Simulation summary

Crystal; Space group; System; measured; Method; Result
monoclinic Al2Ge2O7(1 1 -1); C2/c; -; -; r2SCAN; "E_ads (H2O, metal/metalloid ion site) -1.72 eV; E_ads (NH3, metal/metalloid ion site) -1.82 eV; H2O adsorption energy minus NH3 adsorption energy on a metal/metalloid cation 0.09 eV"
Cs4Au; Cmmm; (100) surface; -; r2SCAN+rVV10; work function Φ 1.99 eV
orthorhombic Ba2PtO3; Immm; -; -; HSE06; calculated smallest direct gap 1.92 eV
HfPt4Zn3; Pmma; -; -; r2SCAN; "density ρ 15.80 g cm⁻³; energy above the lowest-energy combination of other phases 13 meV atom⁻¹; cohesive energy of the solid 4.98 eV per atom; density of states at the Fermi level 0.22 per eV per atom"
monoclinic CaSnBr4; C2/m; -; -; DD-RSH-CAM; calculated electronic band gap from the dielectric-dependent range-separated hybrid DD-RSH-CAM 4.18 eV
orthorhombic Y5Co5Ga; Cmcm; -; -; r2SCAN; "shear modulus of elasticity 29 GPa; elastic modulus (E) 76 GPa"
monoclinic AgHgS; C2/m; -; -; HSE06; calculated E_g 2.29 eV
monoclinic Ca2V2O7; C2/m; -; -; HSE06; ε_s 9.1
orthorhombic Mn2FeB2; Cmmm; -; -; r2SCAN; calculated E_g 0.00 eV
orthorhombic V5InC2(0 1 1); Immm; -; -; r2SCAN; surface energy 2.11 J/m2
cubic AlMo4Se8; F-43m; -; -; r2SCAN; formation energy per atom -0.75 eV per atom
orthorhombic BaAl2O4(0 1 0); P212121; -; -; r2SCAN; surface energy 1.23 J/m2
tetragonal KN3; -; -; -; r2SCAN+rVV10; "STH level depth 0.99 eV; hole self-trapping energy 0.37 eV"
tetragonal MnFe2Co3; P4/mmm; -; -; r2SCAN; "equilibrium crystal shape (ECS) elongation 1; flatness of the Wulff polyhedron 1.1; percentage of total facet area from the dominant form in the equilibrium morphology 22 %; average surface energy γ_avg of the Wulff particle 2.71 J/m2; E_form (5 nm NP) 0.017 eV per atom; sphericity of the equilibrium crystal shape 0.96"
MgPd14Pt; P4/mmm; -; -; r2SCAN; "density ρ 11.81 g cm⁻³; energy above the lowest-energy combination of other phases 9 meV atom⁻¹; cohesive energy of the solid 4.18 eV per atom; density of states at the Fermi level 1.21 per eV per atom"
gersdorffite-P213 (NiAsS); -; -; volume 15.28 Å³/atom (diffraction); r2SCAN; atomic volume 15.2 A^3/atom